hybrid DFT (HSE06) run on Ca3SiO in Imma, no. 74, Cd(Ca) defect (11-fold site), 4.17% Cd doping finished: calculated largest energy gap near the Fermi level = 0.316 eV, calculated HOMO-LUMO gap = 0.316 eV; vs lab value: undoped Ca3SiO (Imma): band gap = 0.87 eV (powder, diffuse reflectance)